When ilmenite-type ZnGeO3 (R-3) (-0.5% (10-10) biaxial strain) is calculated with PBE, the calculated minimum direct energy gap is 2.285 eV.
When Al2Co4NbTi (P-4m2) (-0.5% (001) biaxial strain) is calculated with PBE, the cell volume per atom is 13 Å^3/atom.
We ran PBE on Al3Cu3Ni2 (P-6m2) and found that its calculated electronic band gap is 0.0 eV.
When GaIn2N3 (I-4m2) is calculated with PW91 (remark: doubtful: so small a gap may close between the k-points), the calculated electronic band gap is 0.1 eV.
We ran PBE+D3 on PbBi5 (P-62m) (at 4.5 GPa) and found that its calculated electronic band gap is 0.0 eV.
When NbLi6AsO8 (P2) is calculated with PET-MAD-S 1.6+D3(BJ) (machine-learned potential), the cell volume per atom is 9 Å^3/atom.
When MoTiN (I41md) (-0.8% (001) biaxial strain) is calculated with PBE, the cell length a is 4.196 Å, the cell length c is 8.310 Å, the density is 7.166 g cm⁻³, the mean distance to the closest neighbouring atom is 2.052 Å, the minimum distance from Ti to its nearest neighbors is 2.042 Å and the longest Ti bond length in the first coordination shell is 2.098 Å.
We ran PBE on HgCd2S3 (P3m1) (-1% (0001) biaxial strain) and found that its cell length a is 4.171 Å, its cell length c is 10.39 Å, its density is 5.534 g cm⁻³, its mean distance to the closest neighbouring atom is 2.565 Å, its minimum distance from Cd to its nearest neighbors is 2.560 Å and its longest Cd bond length in the first coordination shell is 2.569 Å.
We ran SevenNet-l3i5 (machine-learned potential) on SnGaCo2 (P4/mmm) (remark: doubtful: it relaxed to a cell whose proportions differ from the given one's by over 8%) and found that its B0 is 135 GPa.
When WVS4 (P-6m2) is calculated with SCAN, the electronic density of states near the Fermi level (within about 0.2 eV) is 0.131 states/eV per atom, the spin polarization ratio near the Fermi energy is -56.01 % and the maximum local spin moment is 0.907 Bohr magnetons.
In the lab, TlCl (Pm-3m) shows an electronic permittivity of 5.1 (square of refractive index). We ran PBE on TlCl (Fm-3m) and found that its average high-frequency dielectric constant is 4.044.
We ran PET-OMat-S (machine-learned potential) on ordered Ba0.5Sr0.5TiO3 (Fm-3m) (+3% (001) biaxial strain) and found that its strain energy is 20.79 meV per atom and its half-trace of the in-plane stress tensor (compression negative) is 8.234 GPa.
We ran PBE+U on Ni16Gd6Ge7 (Fm-3m) and found that its maximum local spin moment is 6.950 Bohr magnetons.
When NbLaBa2O6 (C2/m) (-0.8% (010) biaxial strain) is calculated with PBEsol (remark: doubtful), the directionally averaged hole effective mass (harmonic mean) is 1.447 m₀.
We ran MACE-MPA-0 (machine-learned potential) on Ge2ZrNbO6 (Amm2) and found that its G_VRH is 24.97 GPa, its modulus of elasticity (Hill average) is 67.89 GPa, its Poisson's ratio (Voigt–Reuss–Hill average) is 0.359, its longitudinal acoustic velocity (polycrystalline average) is 4.836 km/s, its polycrystalline shear wave velocity is 2.266 km/s and its ΘD (elastic) is 311.3 K.
Experimentally, SrF2 (Fm-3m) has an electronic permittivity of 2.07 (on a single crystal). When strontiofluorite (SrF2) is calculated with PBEsol, the wavenumber of the lowest-lying optical phonon at the Brillouin zone centre (negative if imaginary) is 217.1 1/cm and the average high-frequency dielectric constant is 2.280.
We ran PET-OMat-S (machine-learned potential) on rutile TaO2 (P42/mnm) (+1.5% shear strain between [001] and [100]) and found that its strain energy is 0.814 meV per atom and its shear stress is 1.410 GPa.
When ordered HfSi0.5Ge0.5 (C2/m) is calculated with r2SCAN, the average nearest-neighbor distance at the 12-coordinate Hf site is 2.984 Å.
When tetragonal InLiO2 (-3.6% (001) biaxial strain) is calculated with PET-MAD-S 1.6 (machine-learned potential), the wavenumber of the lowest-lying optical phonon at the Brillouin zone centre (negative if imaginary) is 142.6 1/cm.
We ran PBE on TiSi (Cmmm) (+3% (001) biaxial strain) (remark: doubtful) and found that its strain energy is 12.77 meV per atom.
We ran PBE+U on RbNiSiO4 (Pna21) and found that its cell length a is 9.074 Å, its b is 9.337 Å and its cell length c is 5.385 Å.
When PbC3 (P-4m2) is calculated with BLYP, the cell volume per atom is 13 Å^3/atom.
When Zr2PbSrO6 (I-42m) (+1.5% (001) biaxial strain) is calculated with mBJ, the electron band mass is 0.79 m₀.
We ran LDA on ordered Mg0.5Zn0.5Al2O4 (F-43m) (remark: doubtful: it includes the strain energy of another functional's geometry) and found that its E_form is -3.2 eV/atom.